compound & symmetry & case & observed & functional & remark & net spin moment [μB/atom] \\
\hline
orthorhombic TiAg2 & Cmcm, #63 & - & - & AM05 & not the ground state & 0.19 \\
orthorhombic LaCo2As2 & Fmmm, #69 & - & LaCo2As2 (I4/mmm): net moment = 0.176 μB/atom (with 1.98 Co atoms per formula unit, at 10 K, from the magnetisation in a field, on a polycrystal) & HSE12s & - & 0.80 \\
orthorhombic SrMn2NAs & Cmcm, #63 & - & - & WC & - & 0.00 \\
tetragonal LaPdMnGe2 & I-4m2, #119 & +2% biaxial strain in the (110) plane & - & AM05+SOC & - & 0.78 \\
CrFeCoSi & F-43m & - & CrFeCoSi (alloy, Fm-3m): saturation moment per atom = 0.705 μB (saturation magnetization) & r2SCAN & doubtful & 0.75 \\
rhombohedral PtNi3O6 & R3, #146 & +3% biaxial strain in the (0001) plane, other dimensions held & - & LDA+U & - & 0.00 \\
cubic ScReNi4 & F-43m, #216 & - & - & r2SCAN & - & 0.66 \\
trigonal Li3CeBi2 & P-3m1, #164 & - & - & PBEsol & - & 0.17 \\
tetragonal CoZn3 & I4/mmm, #139 & on the lattice of CoPt3 & - & LDA & - & 0.00 \\
YCuMnGe2 & I-4m2 & -1.5% uniaxial strain along [110] & - & HISS & - & 0.81 \\
AgCuAsO4 & I-4 & +1.5% shear strain between [100] and [001] & - & r²SCAN+D3(BJ) & - & 0.14 \\
rhombohedral CsLi2CeCl6 & R-3, #148 & - & - & r²SCAN+SOC & - & 0.10 \\